According to PET-MAD-S 1.6 (machine-learned potential), GaAlN2 [P3m1] (P3m1 order with 33% unlike pairs) has a formation energy of -1.16 eV per atom.
Experiment gives InAs (F-43m) a band gap of 0.35 eV (298 K). According to HSE06 hybrid DFT, zincblende indium arsenide has a calculated minimum vertical band gap of 0.437 eV.
According to DFT (PBE), PtNi3 [Cmmm] has an average DOS within approximately ±0.2 eV of the Fermi level of 1.534 states/eV per atom, a spin polarization ratio near the Fermi energy of -68.06 % and a highest spin moment of any atom of 0.789 Bohr magnetons.
At the PW91 level, CoNi2Ge6 [I4/mmm] shows an average DOS within approximately ±0.2 eV of the Fermi level of 0.392 states/eV per atom.
At the DFT-LDA level, a two-dimensional crystal of platinum diselenide (+2% uniaxial strain in its plane, at right angles to a shortest lattice vector) shows an E(ε) − E(0) of 3.253 meV/atom and a σ_2D (uniaxial, tensile positive) of 1.331 N/m.
At the DFT (PBEsol) level, FeCo4Ni3 [P-4m2] (remark: doubtful) shows a net magnetization of 0.87 μ_B/atom.
When Ni3Sb (Pmmn) is measured, a = 4.301, b = 5.35, c = 4.526 Å (diffraction, on the paper's own axes). At the DFT (PBE) level, Ni3Sb [Pmmn] (+2% uniaxial strain along [001]) shows a unit-cell parameter a of 4.259 Å, a unit-cell edge length b of 5.291 Å, a unit cell dimension c of 4.635 Å, a density of 9.469 g/cm³, a ⟨d_NN⟩ of 2.603 Å and a minimum distance from Ni to its nearest neighbors of 2.600 Å.
At the MACE-MPA-0 (machine-learned potential) level, PtLiSi [F-43m] (+3% biaxial strain in the (001) plane, other dimensions held) shows an E(ε) − E(0) of 16.63 meV/atom and a half-trace of the in-plane stress tensor (compression negative) of 5.269 GPa.
At the LDA+U level, MgZnO2 [P4/mmm] (+1.5% biaxial strain in the (001) plane) (remark: without LO-TO splitting) shows a maximum zone-center phonon frequency (no LO-TO splitting) of 539 cm^-1.
According to DFT-LDA, rutile VO2 [P42/mnm] (spins alternating (101) planes) has an average DOS within approximately ±0.4 eV of the Fermi level of 0.782 states/eV per atom and a highest spin moment of any atom of 0.000 Bohr magnetons.
At the rVV10+U level, BaSrFeBiO6 [F-43m] (remark: not the ground state) shows a highest spin moment of any atom of 3.434 Bohr magnetons.
According to SCAN, LiAuBr2 [R-3m] has a calculated minimum vertical band gap of 1.569 eV.
At the r2SCAN+D3(BJ)-ATM level, Mo4Se5Te3 [Pm] (remark: without LO-TO splitting) shows a maximum zone-center phonon frequency (no LO-TO splitting) of 336 cm^-1.
At the DFT (PBEsol) level, Sc3BSn [Pm-3m] shows a bulk modulus B of 89 GPa.
At the PET-OMAD-S (machine-learned potential) level, W3MoSe8 [P-6m2] (remark: doubtful: it includes the strain energy of another functional's geometry) shows a formation energy of -0.62 eV per atom.
At the r2SCAN meta-GGA level, KLaV2O6 [P4/mmm] shows an average DOS within approximately ±0.2 eV of the Fermi level of 0.239 states/eV per atom and a highest spin moment of any atom of 0.831 Bohr magnetons.
Measurements on NiO (R-3m) find a Poisson's ratio of 0.28 (single crystal, 298 K, Voigt-Reuss-Hill average of measured pseudocubic elastic constants), a longitudinal speed of sound of 6.58 km/s (trigonal, single crystal, 296 K, Hill average from single-crystal constants, ultrasonic pulse), a transverse speed of sound of 3.651 km/s (trigonal, single crystal, 296 K, Hill average from single-crystal constants, ultrasonic pulse) and a Debye temperature of 579.2 K (trigonal, single crystal, 296 K, from elastic constants, ultrasonic pulse). At the PET-OMat-S (machine-learned potential) level, nickel oxide [R-3m] shows a stiffness matrix element C44 of 100.5 GPa, a ν_VRH of 0.284, a longitudinal wave velocity of the polycrystalline aggregate of 6.726 km/s, a transverse sound velocity v_t of the polycrystalline aggregate of 3.696 km/s and a Debye temperature (elastic) of 580.6 K.
At the MS2 level, Si5C3 [Cm] (-2.4% biaxial strain in the (001) plane) shows an average DOS within approximately ±0.2 eV of the Fermi level of 0.109 states/eV per atom.
According to MACE-MPA-0+D3(BJ) (machine-learned potential), BaSrHf2O6 [Fm-3m] has a bulk modulus B of 168 GPa.
At the DFT (PBEsol) level, O3-NaCrO2 [R-3m] (-3% uniaxial strain along [1-100], other dimensions held) (remark: not the ground state) shows a highest spin moment of any atom of 2.813 Bohr magnetons, an E(ε) − E(0) of 9.435 meV/atom and an axial stress under uniaxial loading (tensile positive) of -9.800 GPa.
According to DFT (PBE), W3Ta [P2/m] has a density of 18.39 g/cm³, a ⟨d_NN⟩ of 2.771 Å, a unit-cell parameter a of 2.785 Å, a unit-cell edge length b of 4.536 Å, a unit cell dimension c of 5.317 Å and an angle between the a and c axes of the conventional cell of 100.1 °.
According to GFN1-xTB (tight binding), InGaAlAs3 [Cm] has a bulk modulus B of 60 GPa.
At the MACE-MPA-0 (machine-learned potential) level, CaAl2HfO6 [P4/mmm] shows a stiffness matrix element C44 of 121.4 GPa, a ν_VRH of 0.244, a longitudinal wave velocity of the polycrystalline aggregate of 7.514 km/s, a transverse sound velocity v_t of the polycrystalline aggregate of 4.372 km/s and a Debye temperature (elastic) of 670.7 K.
At the r2SCAN meta-GGA level, HfZrN2 [P-6m2] (+1.6% uniaxial strain along [1-100]) shows an average DOS within approximately ±0.2 eV of the Fermi level of 0.243 states/eV per atom.